Computed values

ZnSnP2 (zinc tin phosphide) (P-4m2, no. 115) was studied in r2SCAN, where its volume equals 22.6 Å³ per atom.

Within r2SCAN, ordered Cs0.5Na0.5C (Pmmn, no. 59) is found to have a volume of 23.4 Å³ per atom.

Within r2SCAN, MgZn2Se3 (P3m1) is found to have a volume of 23.9 Å³ per atom.

Within MACE-MPA-0 (machine-learned potential), In2MgO6Zn2 (R3m, no. 160) is found to have a volume of 13.2 Å³ per atom.

AuBaGaZn2 (I4mm, no. 107) was studied in r²SCAN+rVV10+SOC, where its volume equals 21.7 Å³ per atom.

Within optB88-vdW, Ca6S8Zr (Fm-3m, no. 225) is found to have a volume of 23.9 Å³ per atom.

Within PET-MAD-S 1.6+D3(BJ) (machine-learned potential), GaIn2N6Sc3 (P3m1, no. 156) is found to have a volume of 14.1 Å³ per atom.

Within PBEsol, MgTiF6 (magnesium hexafluorotitanate) (Fm-3m, no. 225) is found to have a volume of 14.3 Å³ per atom.

As5Ga4In2P (P3m1, no. 156) was studied in r2SCAN, where its volume equals 24.2 Å³ per atom.

Within r²SCAN+SOC, Hf2MoPt (P4/mmm, no. 123) is found to have a volume of 18.0 Å³ per atom.

When unstrained BaHgSe2 (Pmc21) is measured, the volume is 30.76 Å³/atom (153 K, diffraction). BaHgSe2 (Amm2, no. 38) (under uniaxial strain of +2% in the [100] direction) was studied in r2SCAN, where its volume equals 32.2 Å³ per atom.

In experiments on unstrained ZnAl2O4 (Fd-3m), the volume is 9.44 Å³/atom (diffraction). gahnite (zinc aluminate) (under uniaxial strain of -1.5% in the [110] direction) was studied in WC, where its volume equals 9.5 Å³ per atom.